I6MgPb2 [C2/m]
functional: HSE12s
calculated band gap: 3.11 eV

tetragonal PbTiO3 [P4mm], +1.5% uniaxial strain along [110]
functional: DD-RSH-CAM
calculated band gap: 3.51 eV

CdSnO3 [Cmcm], on the lattice of SrSnO3
functional: HISS
calculated band gap: 2.88 eV
expt.: unstrained CdSnO3 (perovskite): band gap = 3.0 eV

CdSe4Zn3 [P-4m2], (110)-plane biaxial strain: -0.75%
functional: MS-PBEl
calculated band gap: 1.30 eV
expt.: CdSe4Zn3 (alloy, F-43m): band gap = 2.46 eV (film, 15 K, photoluminescence)

LuNaPo2 [R-3m]
functional: MS0
calculated band gap: 1.07 eV

Li2AgPSe4 [I-42m]
functional: ωB97X
calculated band gap: 6.82 eV

GeSi [Iba2]
functional: HSE06
calculated band gap: 0.00 eV
expt.: Si0.5Ge0.5 (alloy, amorphous): optical gap = 1.45 eV (film, hydrogenated a-Si,Ge:H, about 50 at.% Ge, glow discharge, Tauc plot)

Br2ClI3Rb2Zr [Cm]
functional: HSE06
calculated band gap: 2.96 eV

ZrSe2 (zirconium diselenide) [Cmc2_1]
functional: optB88-vdW
calculated band gap: 0.46 eV
expt.: ZrSe2 (P-3m1): optical gap = 1.2 eV (nominal composition, actually Se-deficient, optical measurements)

C6HfTa4V [P-3m1]
functional: LDA
calculated band gap: 0.00 eV

BiNaO6Ti2 [R3]
functional: HSE06
calculated band gap: 4.06 eV
expt.: Bi0.5Na0.5TiO3 (rhombohedral perovskite, R3c): band gap = 3.3 eV

AlIn2N5Sc2 [R3m], 4 GPa
functional: HSE06
calculated band gap: 2.98 eV

HfN6NbTi4 [P4/mmm]
functional: optB88-vdW
calculated band gap: 0.00 eV

CaPbSr2Te4 [P2/m], [001] axis strained uniaxially by +1.5%
functional: WC
calculated band gap: 1.98 eV

CsInRbTe2Tl [Pm]
functional: GW (G₀W₀@r²SCAN)
calculated band gap: 1.87 eV

GaAlB3N5 [R3m]
functional: r²SCAN+D4
calculated band gap: 3.02 eV